Computed values

In experiments on AgCNS (C2/c), the band gap is 3.4 eV (powder, nanostructure, diffuse reflectance). At the TM level, orthorhombic AgCNS (under biaxial strain of -2% in the (001) plane) (remark: doubtful: it relaxed to a cell whose proportions differ from the given one's by over 8%) shows a theoretical bandgap energy of 2.49 eV.
At the LDA (VWN) level, tellurium disulfide (P-3m1) ((0001) biaxial strain, ε_∥ = +3%, ε_⊥ = 0) shows a theoretical bandgap energy of 0.00 eV.
When unstrained CuGeO3 (Pmma) is measured, the optical gap is 3.5 eV (roughly, at an unstated temperature, from the absorption edge). According to HSE06+D3(BJ), orthorhombic copper metagermanate (under biaxial strain of -1% in the (001) plane) (remark: not the ground state) has a theoretical bandgap energy of 3.41 eV.
According to SCAN, Mn2CoSn (F-43m) (+2% biaxial strain in the (111) plane, other dimensions held) has a theoretical bandgap energy of 0.00 eV.
Measurements on MgZnO2 (alloy, P63mc) find a band gap of 4.5 eV (film). According to r2SCAN0, MgZnO2 (P4/nmm) (at 4 GPa) has a theoretical bandgap energy of 5.18 eV.
According to vdW-DF3-opt1, InGeI2Br (Cm) has a theoretical bandgap energy of 1.40 eV.
At the HSE06 level, YScGe2 (Amm2) shows a theoretical bandgap energy of 0.00 eV.
Experimentally, Ga2O3 (R-3c) has a band gap of 5.1 eV (α, corundum). At the LDA level, corundum-type gallium sesquioxide shows a theoretical bandgap energy of 3.11 eV.
According to B3PW91, BiSbV2O8 (P2) has a theoretical bandgap energy of 4.03 eV.
According to PBEsol, Ti5Nb (P-62m) has a theoretical bandgap energy of 0.00 eV.
At the r²SCAN level, GeSi3 (Cmcm) shows a theoretical bandgap energy of 0.66 eV.
At the TASK level, KBTiO4 (I-4) shows a theoretical bandgap energy of 4.94 eV.
According to RS-DDH, CaInP (P3m1) has a theoretical bandgap energy of 0.83 eV.
According to r²SCAN, Mg3Pt2PdGa3 (P-62m) has a theoretical bandgap energy of 0.00 eV.
At the LDA+U level, MgLa2SiO6 (R-3) shows a theoretical bandgap energy of 3.95 eV.
At the DD-PBE0 level, Sr4TeS3 (Pm-3m) shows a theoretical bandgap energy of 3.41 eV.